Calculated properties

Formula	Space group	Case	observed	Functional	Atomic volume [Å³/atom]
AlAg	Pbcm	2 + 2 superlattice	AlAg (R-3m): volume = 17.18 Å³/atom (diffraction)	EAM (force field)	17
NbTaN$_{2}$	#187	-	-	PBEsol	11
TiRuPtCu	Pmmm	-	-	PBEsol	14
Bi$_{2}$AuAgBa$_{2}$	#187	1/1 superlattice	-	PBE	34
α-zirconium	-	-	volume = 23.28 Å³/atom (diffraction)	MACE-MPA-0 (machine-learned potential)	23
Nb2MoWS2Se6	Pm	2 + 2 superlattice	-	GFN1-xTB (tight binding)	18
ZnMgCd$_{2}$O$_{4}$	#115	2/2 superlattice	-	PBEsol	14
Cs2Cd2Br3Cl3	R-3m	2 + 2 superlattice	-	r2SCAN	32
BiLiTe$_{2}$	#141	-	-	PET-OMat-S (machine-learned potential)	30
Sn$_{2}$Pb$_{2}$S$_{2}$TeSe	#6	3/3 superlattice	-	PET-OMat-S (machine-learned potential)	29
CoNi$_{3}$Fe$_{3}$Mn	#38	1/1 superlattice	-	MEAM (force field)	12
Ti$_{2}$V$_{2}$Si$_{3}$Pd	#47	-	-	PBEsol	13
Sc2AlGaN4	P4/mmm	1 + 1 superlattice	-	PBEsol	10
TaBiSr$_{2}$O$_{6}$	#38	-	-	PBEsol	23
PtPdTi$_{2}$GeSi	#25	1/1 superlattice	-	PET-MAD-S 1.6+D3(BJ) (machine-learned potential)	17
MoTiSeS	#156	-	-	PET-OMAD-S (machine-learned potential)	15